Simulation summary

| Formula | Symmetry | Case | Functional | Cell volume per atom [Å³/atom] | lab value |
|---|---|---|---|---|---|
| Ga$_{3}$Ru$_{2}$ | I4/mmm | - | DFT-PBEsol | 13.7 | - |
| In$_{2}$GaNaCl$_{6}$ | R$\bar{3}$ | - | optB88-vdW | 25.7 | - |
| Mo$_{3}$Ta$_{2}$ | Fmmm | - | DFT-r2SCAN | 16.5 | - |
| Cd$_{6}$SeS$_{5}$ | P$\bar{6}$2m | - | DFT-r2SCAN | 21.0 | - |
| B4P2AsSb | R3m | at 3 GPa | PET-MAD-S 1.6 (machine-learned potential) | 13.4 | - |
| Ta$_{2}$O$_{5}$ | Cmmm | - | DFT-HSE06 | 13.7 | Ta2O5 (Pmmm): volume 12.73 Å³/atom (diffraction) |
| Sn$_{2}$Y$_{4}$N | I4/mmm | - | DFT-r2SCAN | 25.1 | - |
| Nb$_{3}$TiC$_{2}$Sn$_{2}$ | P3m1 | - | TM | 15.3 | - |